- PrTiO2S (P4/mmm): MACE-MPA-0 (machine-learned potential) (remark: not the ground state) volume 15.1 Å³ per atom
- SbFeO$_3$ (#160): revTPSS volume 12.9 Å³ per atom
- wurtzite AlN (P63mc), +1.5% biaxial strain in the (0001) plane: r²SCAN volume 10.6 Å³ per atom [observed: unstrained AlN (P63mc): volume = 10.43 Å³/atom (diffraction)]
- Ga$_4$PAs$_2$Sb (#121): PBEsol volume 23.3 Å³ per atom
- ordered Ta$_{0.5}$Nb$_{0.5}$N (#44), +2.4% biaxial strain in the (001) plane: PBEsol volume 11.0 Å³ per atom
- CoInSn$_2$ (#187): LDA volume 21.1 Å³ per atom
- A15 Ti3Ir (Pm-3n), -1% biaxial strain in the (111) plane: PBE volume 15.7 Å³ per atom [observed: unstrained Ti3Ir (Pm-3n): volume = 15.64 Å³/atom (diffraction)]
- LuAuSn (P63mc): PBEsol volume 22.1 Å³ per atom [observed: LuAuSn (F-43m): volume = 23.58 Å³/atom (diffraction)]
- hexagonal MoP, +2% biaxial strain in the (10-10) plane: PBE volume 14.9 Å³ per atom [observed: unstrained MoP (P-6m2): volume = 14.35 Å³/atom (diffraction)]
- HfSi3C3Sn (R3m): vdW-DF-cx volume 13.9 Å³ per atom
- CdCrSSe (#160): PBEsol volume 18.7 Å³ per atom
- PbGeO$_3$ (#8): PBE volume 16.5 Å³ per atom [observed: PbGeO3 (R-3): volume = 17.08 Å³/atom (293 K, diffraction)]
- LaSi$_2$ (#212): PET-OMat-S (machine-learned potential) volume 22.2 Å³ per atom
- FeNiB2 (Amm2), +1% uniaxial strain along [010]: MACE-MPA-0 (machine-learned potential) volume 7.9 Å³ per atom
- β-Cu$_2$HgI$_4$ (#121): r²SCAN volume 33.4 Å³ per atom [observed: volume = 32.45 Å³/atom (diffraction)]
- ZnPbO$_2$ (#99), -3% uniaxial strain along [100]: LDA volume 15.6 Å³ per atom
- otavite (CdCO$_3$) (#167): PBEsol+D3(BJ)-ATM volume 11.3 Å³ per atom [observed: volume = 11.39 Å³/atom (diffraction)]
- SnSeTe (#156), at 2 GPa: PBE+D3(BJ) volume 26.1 Å³ per atom
- ordered Ge$_{0.2}$Si$_{0.8}$C (#156): PBE volume 10.9 Å³ per atom
- InAl2N3 (Immm): LDA volume 9.7 Å³ per atom
- AuAlSTe (R3m): PBE+D3(BJ) volume 25.4 Å³ per atom
- La$_2$Sb (#139): PBEsol volume 31.4 Å³ per atom [observed: volume = 32.32 Å³/atom (diffraction)]
- α-Ta: optB86b-vdW volume 18.0 Å³ per atom [observed: volume = 18.01 Å³/atom (diffraction)]
- CdHgZn3S5 (R3m): PET-OMat-S (machine-learned potential) volume 22.6 Å³ per atom